First-principles data

Q: What does DFT (PBE) give for rock-salt lanthanum monoselenide (at 1.5 GPa) (remark: without LO-TO splitting)?
A: The top optical phonon is 184 cm-1.

Q: What does MACE-MPA-0 (machine-learned potential) give for Ti$_{3}$IrSi$_{4}$ [Pm, #6]?
A: The shear modulus (Hill average) is 61.50 GPa, the Young's modulus (Hill average) is 161.3 GPa, the Poisson's ratio (Hill average) is 0.311, the longitudinal speed of sound in a polycrystal is 5.869 km/s, the transverse speed of sound in a polycrystal is 3.072 km/s and the elastic Debye temperature is 421.7 K.

Task: estimate the DFT-LDA result for TaReS2Se2 [P-6m2].
Answer: density of states within about 0.2 eV of the Fermi level 0.741 states/eV per atom

Task: estimate the DFT-LDA result for Mn$_{2}$PCl [P3m1, #156] (spins ferromagnetic).
Answer: density of states within about 0.2 eV of the Fermi level 0.721 states/eV per atom, mean Fermi velocity 1.283 10⁵ m/s, spin polarisation near the Fermi level -72.51 % and largest spin moment on one atom 3.540 μB

Q: What does DFT (PBEsol) give for ordered In$_{0.5}$Al$_{0.5}$N [P3m1, #156] (+2% biaxial strain in the (10-10) plane, other dimensions held)?
A: The energy relative to the unstrained cell is 11.96 meV/atom and the mean in-plane stress, positive in tension is 7.247 GPa.

Q: What does MACE-MPA-0 (machine-learned potential) give for PbNbO$_{3}$ [Pm-3m, #221]?
A: The volume is 14.0 Å³/atom.

Task: estimate the optB86b-vdW result for fluorite-type CoSi2 [Fm-3m] (+4.5% shear strain between [001] and [110]).
Answer: lowest optical phonon at the zone centre (negative if imaginary) 317.6 cm⁻¹

Task: estimate the DFT (PBE) result for AlCNi3 [Pm-3m].
Answer: volume 10.7 Å³/atom

Task: estimate the r2SCAN meta-GGA result for indium(III) phosphide (InP) (+3.6% shear strain between [110] and [001]) (remark: without LO-TO splitting).
Answer: top optical phonon 299 cm-1
When unstrained InP (zinc blende (B3), F-43m) is measured, the highest zone-centre phonon is 306.9 cm⁻¹ (confocal micro-Raman).

Task: estimate the r2SCAN meta-GGA result for CaSrTi$_{2}$O$_{6}$ [Pmm2, #25] (-1% biaxial strain in the (001) plane) (remark: doubtful).
Answer: hole mass (harmonic mean over directions) 1.272 m_e

Task: estimate the DFT-LDA result for AlBNSb [Pmm2].
Answer: density of states within about 0.2 eV of the Fermi level 0.240 states/eV per atom

Task: estimate the DFT (PBEsol) result for NaLiHgTe$_{2}$ [P-4m2, #115].
Answer: hole mass (harmonic mean over directions) 0.171 m_e, shear modulus (Hill average) 11.42 GPa, Young's modulus (Hill average) 30.40 GPa, elastic constant C11 49.20 GPa and elastic constant C12 15.54 GPa

Q: What does mBJ give for matlockite-type BaFI (-0.8% uniaxial strain along [100]) (remark: doubtful)?
A: The hole mass (harmonic mean over directions) is 1.211 m_e.

Q: What does r2SCAN meta-GGA give for an atomically thin sheet of ordered WS$_{1.5}$Se$_{0.5}$ (+1.5% uniaxial strain along a shortest lattice vector) (remark: doubtful)?
A: The ionization energy is 5.54 eV.

Task: estimate the r2SCAN meta-GGA result for MoSnTe$_{4}$ [P-6m2, #187] (on the lattice of MoVTe4).
Answer: density of states within about 0.2 eV of the Fermi level 0.371 states/eV per atom

Task: estimate the DFT (PBEsol) result for digallium triselenide (Ga$_{2}$Se$_{3}$) [P6$_{1}$22, #178] (at 4.5 GPa).
Answer: mean electron mass 0.35 m_e

Task: estimate the GLLB-SC result for Mg3Zn3S5Se [P3m1].
Answer: computed smallest direct gap 3.328 eV

Task: estimate the PET-MAD-S 1.6 (machine-learned potential) result for SnGe$_{2}$SiO$_{8}$ [Immm, #71].
Answer: bulk modulus 233 GPa

Q: What does GFN1-xTB (tight binding) give for Ga4PAs2Sb [P3m1]?
A: The lowest optical phonon at the zone centre (negative if imaginary) is 29.68 cm⁻¹.

Q: What does DFT (PBEsol) give for VFeCoGe [F-43m, #216]?
A: The net moment is 0.48 μB/atom.
As measured, VFeCoGe (alloy, Im-3m) has a saturation moment per atom of 0.4481 μB (100 K, magnetization isotherm to 3 T).

Q: What does PBE+D3(BJ) give for HfSSe [P3m1, #156] (+1.5% biaxial strain in the (0001) plane)?
A: The lattice constant a is 3.714 Å, the lattice constant c is 5.876 Å, the density is 6.848 g/cm³, the mean distance to the nearest neighbour is 2.595 Å, the shortest distance from Hf to its first shell of neighbours is 2.551 Å and the longest distance from Hf to its first shell of neighbours is 2.683 Å.

Q: What does GW (G₀W₀@PBE) give for ordered MoSe$_{0.5}$Te$_{1.5}$ [P3m1, #156] (+1% uniaxial strain along [0001])?
A: The computed band gap is 0.98 eV.

Q: What does r²SCAN+rVV10 give for hexagonal Mo₂VReS₈ [No. 187] (+2% equibiaxial strain in (0001))?
A: The density of states within about 0.4 eV of the Fermi level is 0.242 states/eV per atom, the spin polarisation near the Fermi level is 14.52 % and the largest spin moment on one atom is 0.832 μB.

Task: estimate the PET-MAD-S 1.6 (machine-learned potential) result for Cs2WF4Cl2 [P4/mmm] (remark: doubtful: it relaxed to a cell whose proportions differ from the given one's by over 8%; without LO-TO splitting).
Answer: top optical phonon 587 cm-1